Task: estimate the AM05 result for Cu6InSn2 (space group C2/m, No. 12).
Answer: density of states within about 0.2 eV of the Fermi level 0.298 states/eV per atom

Task: estimate the AM05 result for NbPt7 (space group Fm-3m, No. 225).
Answer: volume 15.2 Å³ per atom

Q: What does TM give for Ti2NiSi2 (space group P4/mbm, No. 127)?
A: The energy of formation is -0.86 eV per atom.

Q: What does PBEsol give for SmLiO2 (space group R-3m, No. 166)?
A: The computed band gap is 0.00 eV.

Q: What does r²SCAN give for Ti3RuRh2 (space group P4/mmm, No. 123)?
A: The reflectance at 589 nm is 47.81 %, the refractive index at 193 nm is 0.881 and the extinction coefficient at 193 nm is 2.700.

Task: estimate the HSE06+D3(BJ) result for C16H8Se3 (space group P212121) (remark: doubtful: it includes the strain energy of another functional's geometry).
Answer: energy of formation 0.14 eV per atom

Task: estimate the HSEsol result for TlGaTe2 (space group Ama2, No. 40) (on the lattice of CsGaTe2).
Answer: computed smallest direct gap 1.456 eV

Q: What does PBEsol+U give for delafossite ScCuO2 (space group R-3m, No. 166) (+4.5% biaxial strain in the (0001) plane)?
A: The mean electron mass is 0.81 electron masses.

Task: estimate the PBEsol result for KAgCl3 (space group C2/c).
Answer: volume 27.7 Å³ per atom

Q: What does MS-PBEl give for TaNi3AlGa (space group P4mm, No. 99)?
A: The reflectance at 589 nm is 38.86 %, the refractive index at 589 nm is 2.589, the extinction coefficient at 589 nm is 2.014, the refractive index at 193 nm is 1.700 and the extinction coefficient at 193 nm is 2.662.

Q: What does MACE-MPA-0 (machine-learned potential) give for La2NiPdZn (space group Imm2)?
A: The bulk modulus is 65 GPa.

Q: What does r²SCAN+D3(BJ) give for C6H12O2 (space group P-1, No. 2) (remark: doubtful: the cell isn't fully relaxed)?
A: The volume is 8.2 Å³ per atom.
As measured, it has a volume of 8.85 Å³/atom (150 K, diffraction).

Task: estimate the SevenNet-0 (machine-learned potential) result for MnNi2 (space group P21/m, No. 11) (+3% uniaxial strain along [100], other dimensions held).
Answer: energy relative to the unstrained cell 5.824 meV/atom and uniaxial stress, positive in tension 5.291 GPa

Q: What does AM05 give for LiRuO3 (space group R3c, No. 161) (remark: doubtful: it includes the strain energy of another functional's geometry)?
A: The energy of formation is -1.35 eV per atom.

Task: estimate the DD-PBE0 result for LaAlSe3 (space group R-3c).
Answer: computed smallest direct gap 1.113 eV

Task: estimate the vdW-DF-cx result for Sr3MnN3 (space group P63/m) (no spin) (remark: doubtful: it includes the strain energy of another functional's geometry).
Answer: energy relative to the ferromagnetic start 111.9 meV per Mn atom

Q: What does PET-OMAD-S (machine-learned potential) give for Ir2Cu3Al3 (space group P3m1)?
A: The shear modulus (Hill average) is 28.01 GPa, the Young's modulus (Hill average) is 79.07 GPa, the elastic constant C11 is 235.8 GPa, the elastic constant C12 is 115.3 GPa, the elastic constant C13 is 138.0 GPa and the elastic constant C33 is 143.3 GPa.

Q: What does r²SCAN give for RbZnP (space group P-6m2, No. 187)?
A: The mean electron mass is 0.18 electron masses.

Q: What does PET-OMat-S (machine-learned potential) give for TiMoAl6 (space group C2/m)?
A: The energy of formation is -0.36 eV per atom.

Q: What does r²SCAN give for SbB4N5 (space group I-4, No. 82) (remark: without LO-TO splitting)?
A: The top optical phonon is 979 cm⁻¹.

Task: estimate the r²SCAN+D3(BJ) result for ScAlO3 (space group P21/m, No. 11).
Answer: static permittivity 9.6

Task: estimate the PBEsol result for Lu4ZrSn3O14 (space group R-3m, No. 166) (on the lattice of Lu4Sn3GeO14).
Answer: mean electron mass 0.39 electron masses

Task: estimate the HSE12s result for WGe2 (space group I4/mmm, No. 139) (-1.2% biaxial strain in the (110) plane).
Answer: density of states within about 0.2 eV of the Fermi level 0.092 states/eV per atom, energy relative to the unstrained cell 7.262 meV/atom and mean in-plane stress, positive in tension -6.682 GPa

Task: estimate the DD-r²SCANH result for MgLi2SnS4 (space group I-42m, No. 121).
Answer: computed smallest direct gap 4.131 eV

Q: What does MACE-MPA-0 (machine-learned potential) give for Fe3Co (space group Immm, No. 71)?
A: The energy of formation is -0.03 eV per atom.

Q: What does LDA give for NbMoCo (space group Cm) (Cm order)?
A: The density of states within about 0.4 eV of the Fermi level is 1.044 states/eV per atom.

Task: estimate the r²SCAN result for Pb2SnTi3O9 (space group P4/mmm, No. 123).
Answer: energy of formation -2.51 eV per atom

Q: What does SevenNet-0 (machine-learned potential) give for Ta2WCo5 (space group Pmmm, No. 47)?
A: The energy of formation is -0.18 eV per atom.

Task: estimate the SCAN+rVV10 result for KLaSiSe2S2 (space group P21, No. 4).
Answer: computed band gap 2.97 eV

Task: estimate the SCAN result for CsAlAsH (space group P3m1, No. 156) (+2.4% biaxial strain in the (0001) plane, other dimensions held).
Answer: mean electron mass 0.18 electron masses

Q: What does PBEsol give for Sb2AsTe (space group C2/m, No. 12)?
A: The density is 6.827 g/cm³, the mean distance to the nearest neighbour is 2.953 Å, the lattice constant a is 14.29 Å, the lattice constant b is 8.588 Å, the lattice constant c is 8.416 Å and the β of the conventional cell is 122.9 °.

Task: estimate the rVV10 result for C4Br2F6Te (space group C2/c) (remark: doubtful).
Answer: hole mass (harmonic mean over directions) 2.278 m_e